Experiment gives SiSe2 (Ibam) at ambient pressure a volume of 28.28 Å³/atom (diffraction). LDA gives SiSe2 (silicon diselenide) (Ibam, No. 72) (under 4 GPa) an atomic volume of 22.4 Å^3/atom.
rVV10 gives SnPb3Se2Te2 (R3m, No. 160) an atomic volume of 32.6 Å^3/atom.
MACE-MPA-0 (machine-learned potential) gives Hf4N (Pm-3m, No. 221) an atomic volume of 18.1 Å^3/atom.
SevenNet-0 (machine-learned potential) predicts that Ta2V3 (Fmmm, No. 69) (under 12 GPa) has an atomic volume of 14.4 Å^3/atom.
r2SCAN+rVV10 gives TiSnPtSe6 (P312) (at 6 GPa) an atomic volume of 21.2 Å^3/atom.
MACE-MPA-0 (machine-learned potential) predicts that LaLuCu2O2Se2 (P4mm, No. 99) has an atomic volume of 17.5 Å^3/atom.
Experiment gives P2O3 (P21/m) a volume of 16.60 Å³/atom (diffraction). BEEF-vdW gives P2O3 (phosphorus trioxide) (R3m, No. 160) an atomic volume of 18.1 Å^3/atom.
PBEsol gives PbSiGe6 (I-4) (+1% biaxial strain in the (001) plane) an atomic volume of 24.6 Å^3/atom.